DFT results

crystal & space group & case & method & remark & result & experiment \\
\hline
NaBe$_{4}$P$_{3}$ & R-3m & - & r2SCAN & - & density 2.195 g cm⁻³; mean nearest-neighbour distance 2.229 Å; unit-cell edge length a 3.637 Å; unit cell dimension c 30.10 Å; d$_{avg}$ (P site to first-shell neighbours) 2.241 Å & - \\
CdSnMg$_{2}$O$_{4}$ & Pmm2 & - & PBEsol & - & mean atomic volume 16.6 Å3/atom & - \\
Y$_{2}$V$_{2}$O$_{7}$ & Fd-3m & under biaxial strain of +0.75% in the (111) plane & SevenNet-0 (machine-learned potential) & - & E$_{strain}$ 0.873 meV per atom; mean in-plane stress (negative in compression) 1.538 GPa & - \\
Pb3O4 & Pbam & +0.5% biaxial strain in the (001) plane & r2SCAN & - & electron effective mass 0.55 m_e & - \\
PtGe & P63/mmc & - & PBEsol & - & ΔE$_{f}$ -0.46 eV/atom & PtGe (Pnma): formation enthalpy -91 kJ/mol (by direct synthesis calorimetry) \\
rhombohedral Bi & R-3m & uniaxial ε_[11-20] = +1.5%, ε$_{⊥}$ = 0 & PBEsol+D3(BJ) & doubtful: the k-mesh, or the interpolation on it, may be too coarse & DOS within ~0.2 eV of E$_{F}$ 0.111 states/eV per atom & - \\
Rb$_{2}$NiBr$_{5}$ & I4mm & - & PBEsol & - & net magnetic moment μ 0.12 μB/atom & - \\
NaCrTe$_{2}$ & P-3m1 & - & PBEsol & - & mean atomic volume 25.4 Å3/atom & - \\
Fe$_{2}$CoNiGe$_{8}$ & Immm & under biaxial strain of +1.6% in the (010) plane & SevenNet-0 (machine-learned potential) & - & E$_{strain}$ 5.139 meV per atom; mean in-plane stress (negative in compression) 2.946 GPa & - \\
C$_{6}$H$_{3}$I$_{2}$NSe$_{3}$ & P-1 & uniaxial ε_[010] = +3%, ε$_{⊥}$ = 0 & r²SCAN+D3(BJ) & - & mean nearest-neighbour distance 1.485 Å; minimum first-shell coordination distance d$_{min}$ of I 2.108 Å; longest I bond length in the first coordination shell 2.108 Å & - \\
K4NaLiB2P4 & Cm & - & DD-RSH-CAM & - & calculated E$_{g}$^dir 3.293 eV; median optical transition energy 5.893 eV & - \\
Ta$_{2}$Ag$_{3}$ & I4/mmm & - & r2SCAN & - & ΔE$_{f}$ 0.34 eV/atom & - \\
Rb2CaMgSb2 & P-4m2 & - & optB88-vdW & - & incompressibility 22 GPa & - \\
Zn$_{3}$CuS$_{4}$ & P-43m & uniaxial ε_[111] = +3%, ε$_{⊥}$ = 0 & r2SCAN & - & DOS within ~0.2 eV of E$_{F}$ 0.646 states/eV per atom; E$_{strain}$ 6.792 meV per atom; σ (uniaxial, tension positive) 3.765 GPa & - \\
BeHg$_{5}$S$_{4}$Te$_{2}$ & P3m1 & - & PET-MAD-S 1.6 (machine-learned potential) & without LO-TO splitting & highest Γ-point phonon frequency 570 cm⁻¹ & - \\
Li$_{6}$UO$_{6}$ & R-3m & uniaxially strained by +3% along [1-100] & BEEF-vdW & - & E$_{strain}$ 3.602 meV per atom; σ (uniaxial, tension positive) 3.203 GPa & - \\